Calculations on cubic As1 Cl6 Na1 Rb2 (space group Fm-3m) with GW (G0W0@HSE06) yield a calculated minimum vertical band gap of 5.497 eV and a median energy of optical transitions of 10.90 eV. Calculations on monoclinic C2 Hg1 N2 S2 (space group P2<sub>1</sub>/c) (on the lattice of C2HgN2Se2) with HSE06+D3 yield a calculated minimum vertical band gap of 3.898 eV. Calculations on rhombohedral Cl6 Na2 Pb1 Sr1 (space group R3) (+2.25% shear strain between [11-20] and [1-100]) with DD-RSH-CAM+SOC yield a calculated minimum vertical band gap of 6.352 eV. Calculations on monoclinic P2 S3 (space group P2<sub>1</sub>/c) (on the lattice of As2S3) with HSE06+D3(BJ) yield a calculated minimum vertical band gap of 3.120 eV. With HISS, we obtain for cubic Au1 Ba2 O6 Y1 (space group Fm-3m) a calculated minimum vertical band gap of 4.256 eV. Calculations on Au<sub>2</sub>CsK<sub>2</sub>P<sub>2</sub>Rb (space group Pm, #6) (+2% biaxial strain in the (001) plane, other dimensions held) with TASK yield a calculated minimum vertical band gap of 1.868 eV. With BEEF-vdW, we obtain for tetragonal Be1 H2 (space group I-42d) (-2.4% uniaxial strain along [100]) a calculated minimum vertical band gap of 6.427 eV. Calculations on monoclinic Mo2 S1 Se2 Te3 W1 (space group Cm) (-1.5% biaxial strain in the (001) plane) with RS-DDH yield a calculated minimum vertical band gap of 1.778 eV. Calculations on monoclinic Be1 Cd2 Mg1 S4 (space group Pm) with HSE yield a calculated minimum vertical band gap of 3.052 eV. With HSE03, we obtain for 2H-MoTe2 (space group P63/mmc) a calculated minimum vertical band gap of 1.270 eV. In the lab, MoTe2 (P63/mmc) shows a smallest direct gap of 1.06 eV (spectroscopic ellipsometry). With TASK, we obtain for TiP2O6F2 (space group P-3m1) (+0.75% biaxial strain in the (0001) plane) a calculated minimum vertical band gap of 3.351 eV. Calculations on trigonal O6 Pd2 Ti1 (space group P-31m) with HSE yield a calculated minimum vertical band gap of 2.367 eV. Calculations on cubic N2 P1 Tl1 (space group Fd-3m) with GAM yield a calculated minimum vertical band gap of 1.246 eV. With PBEsol+D3(BJ), we obtain for AsOF (space group Pna21) a calculated minimum vertical band gap of 4.261 eV. Calculations on tetragonal ordered Mg<sub>0.2</sub>Cd<sub>0.4</sub>Zn<sub>0.4</sub>Te (space group I-4m2) with HSE yield a calculated minimum vertical band gap of 2.049 eV. Calculations on tetragonal Ba1 Cu1 P1 (space group I4<sub>1</sub>md) with HSE yield a calculated minimum vertical band gap of 0.942 eV. With HSE, we obtain for monoclinic Ge2 O7 Sc1 Y1 (space group C2) (-0.8% biaxial strain in the (001) plane) a calculated minimum vertical band gap of 6.073 eV, an E(ε) − E(0) of 1.080 meV per atom and an avg. in-plane stress (+ = tension) of -1.671 GPa. Calculations on SnSi3 (space group R-3m) with r2SCANh yield a calculated minimum vertical band gap of 1.045 eV. Calculations on Cd3STe2 (space group Imm2) with HSE yield a calculated minimum vertical band gap of 1.365 eV. Calculations on rhombohedral ordered PbZnS<sub>1.5</sub>Te<sub>0.5</sub> (space group R3m) (on the lattice of Cd2Zn2S3Te) with HSE yield a calculated minimum vertical band gap of 1.286 eV. With HSE, we obtain for MgSc2HfO6 (space group R3) a calculated minimum vertical band gap of 6.447 eV. Calculations on tetragonal C1 Ga4 N2 O1 (space group I-42m) with HSE12s yield a calculated minimum vertical band gap of 3.097 eV. Calculations on monoclinic Br1 Cl1 (space group P2<sub>1</sub>/c) with B1WC yield a calculated minimum vertical band gap of 2.654 eV. Calculations on tetragonal As1 B2 P1 (space group I-42d) (+1.6% biaxial strain in the (100) plane, other dimensions held) with HSE yield a calculated minimum vertical band gap of 2.108 eV. Calculations on In3AlO6 (space group R3) with HSE yield a calculated minimum vertical band gap of 3.552 eV. Calculations on rhombohedral Br6 Pb1 Pd1 (space group R-3m) with DD-r2SCANH yield a calculated minimum vertical band gap of 1.149 eV. With r²SCAN, we obtain for tetragonal Br1 Cl1 F2 Sr2 (space group P4mm) (on the lattice of Ba2F2ClBr) a calculated minimum vertical band gap of 5.529 eV. With HSE, we obtain for KClF6 (space group R-3) a calculated minimum vertical band gap of 4.486 eV. With HSE, we obtain for trigonal C2 Si1 Zr1 (space group P3m1) (-1.2% biaxial strain in the (0001) plane) a calculated minimum vertical band gap of 1.248 eV. Calculations on ZnAlPSe (space group R3m) with B1WC yield a calculated minimum vertical band gap of 3.116 eV. With DD-r2SCANH, we obtain for monoclinic Ge1 K2 Na2 O4 (space group C2/m) a calculated minimum vertical band gap of 3.590 eV. Calculations on trigonal Na6 O1 Se2 (space group P-3m1) (on the lattice of Na6OTe2) with PBEsol+D3(BJ) yield a calculated minimum vertical band gap of 1.035 eV.